Simulation summary

formula; space group; lab value; theory; result
sarabauite (CaSb10O10S6); -; volume 19.86 Å³/atom (diffraction); DFT-r2SCAN; atomic volume 20.7 Å³ per atom
VTa2Se6; C2/m; -; r²SCAN+rVV10; maximum ρλ over the transport axes 743 ×10⁻¹⁶ Ω m²
TiNiIrPt; Pmmm; -; DFT-r2SCAN; "reflectance at 450 nm 66 %; reflectance at 550 nm 66 %; reflectance at 633 nm 63 %; reflectance at 650 nm 63 %"
PuCoSrO6; P-31c; -; r²SCAN+U; "local magnetic moment on Pu 1.31 Bohr magnetons; local magnetic moment on O -0.09 Bohr magnetons"
Pd9MnNb2; P4/mmm; -; DFT-r2SCAN; ΔE_f -0.42 eV per atom
Pu3ZnK2O12; P-1; -; DFT-r2SCAN; "electron effective mass m_e* at 9° to [01−1] 3.0 m0; electron effective mass m_e* at 21° to [1−10] 12 m0"
Rh3Pt5; I-4m2; -; DFT-r2SCAN; "net magnetization 0.34 T; electron spin polarisation at ε_F 21 %"
C18H12Br2S4; P2_1/c; -; r²SCAN+rVV10; "closest C–H contact distance 1.08 angstrom; first-neighbor distance r(C–C) 1.36 angstrom; closest C–S contact distance 1.71 angstrom; closest C–Br contact distance 1.87 angstrom"
Au2CaF8; Pnnm; -; DFT-r2SCAN; "calcium electric field gradient (V_zz) 2.29 ×10²¹ V/m²; EFG asymmetry parameter η at the Ca site 0.02; absolute value of the nuclear quadrupole coupling constant of calcium 2.26 MHz; highest Ca NQR frequency 0.484 MHz"
RhLaCN; P4/nmm; -; DFT-r2SCAN; "2p orbital population per C atom (occupied states) 2.7; mean energy of the filled carbon 2p states measured from the Fermi level -6.04 eV; 2p orbital population per N atom (occupied states) 3.7; mean energy of the filled nitrogen 2p states measured from the Fermi level -5.09 eV"
IrCs4O4; C2/m; -; DFT-r2SCAN; net spin moment 0.00 Bohr magnetons per atom
ScAs3O9; Cc; -; DFT-r2SCAN; "effective mass of holes at 9° to the bc-plane normal 2.7 m0; m* of holes at 9° from the c-axis 11 m0; effective hole mass parallel to b 19 m0"